DFT results

RbKCl2F12 in R-3, -2% biaxial strain in the (11-20) plane / DFT (r2SCAN) / directionally averaged hole effective mass (harmonic mean) 5.383 m_0 / E$_{strain}$ 3.027 meV/atom / half-trace of the in-plane stress tensor (compression negative) -1.128 GPa
NbMn$_{3}$Pd$_{12}$ in P4/mmm / SevenNet-0 (machine-learned potential) / V/N 15.4 Å³/atom
Ta2PtAl3 in R-3m / DFT (LDA) / near-Fermi-level density of states (DOS, window half-width ≈ 0.2 eV) 0.420 states/eV per atom
YCuZnIn$_{2}$ in I4mm / hybrid DFT (HSE06) (remark: doubtful: it includes the strain energy of another functional's geometry) / formation energy per atom -0.36 eV/atom
Mn3Fe3PdNi in Cmme / DFT (PBEsol) / ρ$_{calc}$ 8.703 g cm⁻³ / mean nearest-neighbour (NN) spacing 2.466 Å / a-axis lattice constant 8.005 Å / unit-cell parameter b 8.055 Å / lattice constant c 5.889 Å
IrPtNi$_{2}$Al$_{4}$ in I4mm, -1.5% uniaxial strain along [110] / TM / near-Fermi-level density of states (DOS, window half-width ≈ 0.2 eV) 0.444 states/eV per atom
ordered Nb$_{3}$Ga$_{0.5}$Al$_{0.5}$ in P$\bar{6}$m2 / MACE-MPA-0 (machine-learned potential) / formation energy per atom -0.13 eV/atom
alpha-bismuth oxide in P2$_{1}$/c, -1% uniaxial strain along [100] / hybrid DFT (HSE06) / calculated minimum vertical band gap 3.549 eV; vs experiment: unstrained Bi2O3 (β, tetragonal, P-421c): band gap 2.58 eV
Sc6MoO12 in R-3 / DFT (PBEsol) / V/N 11.1 Å³/atom
NiSbO$_{2}$ in C222$_{1}$, spins ferromagnetic / v2-sregTM / calculated energy band gap 0.00 eV
La$_{2}$Zr$_{2}$Se$_{7}$ in Fd$\bar{3}$m / SevenNet-l3i5 (machine-learned potential) / longitudinal sound speed in the polycrystalline material 4.270 km/s / isotropic aggregate V$_{S}$ 2.043 km/s / θ$_{D}$ from elastic constants 222.7 K
Ce$_{2}$CoNiN in P4/mmm / DFT (PBEsol) / formation energy per atom -0.57 eV/atom
Ta$_{2}$Ni$_{5}$Pd$_{5}$ in Pmmm / optB88-vdW / near-Fermi-level density of states (DOS, window half-width ≈ 0.4 eV) 0.766 states/eV per atom
MoZrTi$_{2}$O$_{8}$ in P422, at 1.5 GPa / DFT (r2SCAN) / relative volume variation -0.631 %
Fe$_{2}$Mo in P6$_{3}$/mmc / MACE-MPA-0 (machine-learned potential) / V/N 12.2 Å³/atom
SbTlF$_{6}$ in R$\bar{3}$ / DFT (r2SCAN) / ρ$_{calc}$ 5.129 g cm⁻³ / mean nearest-neighbour (NN) spacing 2.015 Å / lattice constant c 15.88 Å / ⟨d⟩ from the Sb site to its 6 NNs 1.898 Å; vs experiment: c = 7.95 Å (powder X-ray diffraction)